Formula & Space group & System & Theory & Remark & Result & measured \\
\hline
PtNi$_{3}$Si$_{4}$ & Pmc2$_{1}$ & Sn$_\text{Si}$ center (site 2 of 4), 6.25% Sn substitution & DFT-PBEsol & - & DOS within ~0.4 eV of E$_{F}$ 0.284 states/eV per atom & - \\
Ga$_{2}$Al$_{2}$N$_{3}$P & P3m1 & S$_\text{P}$ center, 1 in every 4 substituted & DFT (LDA) & - & DOS within ~0.4 eV of E$_{F}$ 0.085 states/eV per atom & - \\
Ge3Sn & P3m1 & neutral Sn vacancy (site 2 of 2), 32-atom cell & DFT-PBE & - & DOS within ~0.4 eV of E$_{F}$ 0.252 states/eV per atom & - \\
ZrPtSi$_{2}$ & Pmn2$_{1}$ & As$_\text{Si}$ center (next to 4 Pt, 3 Si and 3 Zr), 25% As substitution & DFT (LDA) & - & DOS within ~0.4 eV of E$_{F}$ 0.489 states/eV per atom & - \\
YB$_{4}$ (yttrium tetraboride) & P4/mbm & - & DFT-r2SCAN & - & DOS within ~0.4 eV of E$_{F}$ 0.101 states/eV per atom & - \\
TaNb$_{3}$V$_{2}$C$_{6}$ & C2/m & - & DFT-PBEsol & - & DOS within ~0.4 eV of E$_{F}$ 0.424 states/eV per atom; G$_{Hill}$ 212.1 GPa; VRH Young's modulus 520.6 GPa & - \\
InGaTe2 & P2/m & - & TPSS & - & DOS within ~0.4 eV of E$_{F}$ 0.421 states/eV per atom & - \\
NiTi & P21/m & Ag substituting for Ni, under -1.5% of biaxial strain in the (010) plane, 8.33% Ag & DFT (LDA) & - & DOS within ~0.4 eV of E$_{F}$ 0.979 states/eV per atom & - \\
HfCoNiSi$_{2}$ & I-4m2 & - & DFT-PBEsol & - & DOS within ~0.4 eV of E$_{F}$ 0.663 states/eV per atom & - \\
HfVSi & P4/nmm & Zr substituting for Hf, 12.5% Zr & rev-vdW-DF2 & - & DOS within ~0.4 eV of E$_{F}$ 0.484 states/eV per atom & - \\
Chevrel-phase Mo$_{6}$InSe$_{8}$ & - & S$_\text{Se}$ center (3-fold site), 1 in every 16 substituted & DFT-PBEsol & - & DOS within ~0.4 eV of E$_{F}$ 0.549 states/eV per atom & - \\
TiCrC$_{2}$ & R-3m & - & DFT-r2SCAN & - & DOS within ~0.4 eV of E$_{F}$ 0.532 states/eV per atom & - \\
hexagonal diamond tin & - & As$_\text{Sn}$ center, 25% As substitution & DFT-PBE & doubtful & DOS within ~0.4 eV of E$_{F}$ 0.345 states/eV per atom & - \\
Ga & Cmce & Pb substituting for Ga, under +2.4% of biaxial strain in the (100) plane, 25% Pb & DFT-r2SCAN & - & DOS within ~0.4 eV of E$_{F}$ 0.328 states/eV per atom & - \\
ThAl3 & P63/mmc & neutral C interstitial, 24-atom cell & r²SCAN+SOC & - & DOS within ~0.4 eV of E$_{F}$ 0.426 states/eV per atom & - \\
CaCo2As2 & I4/mmm & - & r²SCAN+rVV10 & - & DOS within ~0.4 eV of E$_{F}$ 0.517 states/eV per atom; highest spin moment of any atom 0.869 Bohr magnetons & ordered moment 0.37 μB (for Co, 10 K, saturation magnetisation) \\